{"formula": "Ba2ZrSnO6", "sg": "Fm-3m, no. 225", "xc": "HISS+SOC", "V/N [A^3/atom]": 14.2}
{"formula": "ScAgIn", "sg": "Amm2", "xc": "HSE06", "V/N [A^3/atom]": 21.1}
{"formula": "ZrS2", "sg": "R-3m, no. 166", "xc": "HSE06+D3(BJ)", "V/N [A^3/atom]": 21.9}
{"formula": "ordered In0.4Al0.6As0.6P0.4", "sg": "R3m, no. 160", "case": "+1% equibiaxial strain in (0001)", "xc": "GFN1-xTB (tight binding)", "V/N [A^3/atom]": 23.5}
{"formula": "MgCl2", "sg": "P6_3mc, no. 186", "xc": "PET-OMAD-S+D3(BJ) (machine-learned potential)", "V/N [A^3/atom]": 21.0, "experiment": "MgCl2 (P-3m1): volume = 22.68 Å³/atom (diffraction)"}
{"formula": "TaRuCu4", "sg": "F-43m, no. 216", "xc": "r²SCAN", "V/N [A^3/atom]": 12.5}
{"formula": "Y2PtNi", "sg": "P4/mmm, no. 123", "xc": "HSE06", "V/N [A^3/atom]": 20.3}
{"formula": "CsCuCdTe2", "sg": "Cmme, no. 67", "xc": "r²SCAN", "V/N [A^3/atom]": 35.9}
{"formula": "BaYAgSSe2", "sg": "Cmcm, no. 63", "xc": "PET-OMAD-S (machine-learned potential)", "V/N [A^3/atom]": 24.9}
{"formula": "ordered Sr2Zn0.5Cd0.5Bi2", "sg": "Cm, no. 8", "case": "+2.4% equibiaxial strain in (001)", "xc": "PBEsol", "V/N [A^3/atom]": 33.9}
{"formula": "VRh3", "sg": "Pm-3m, no. 221", "xc": "optB88-vdW", "V/N [A^3/atom]": 13.7, "experiment": "volume = 13.66 Å³/atom (diffraction)"}
{"formula": "ZrCo2Sb2", "sg": "I4/mmm, no. 139", "xc": "PBEsol", "V/N [A^3/atom]": 17.5}
{"formula": "alpha-CF4", "sg": "C2/c", "case": "at 2 GPa", "xc": "HSE06+D3", "remark": "doubtful: the pseudopotential, basis or grid may have caused an error", "V/N [A^3/atom]": 11.3, "experiment": "CF4 (C2/c) at ambient pressure: volume = 13.28 Å³/atom (diffraction)"}
{"formula": "WSeTe", "sg": "C2/m, no. 12", "case": "-2% equibiaxial strain in (100)", "xc": "optPBE-vdW", "V/N [A^3/atom]": 24.6}
{"formula": "Ba2CoSn", "sg": "R3m", "xc": "LDA", "remark": "doubtful", "V/N [A^3/atom]": 36.1}
{"formula": "Sc2Sn", "sg": "P63/mmc", "xc": "r2SCAN-L", "V/N [A^3/atom]": 22.4}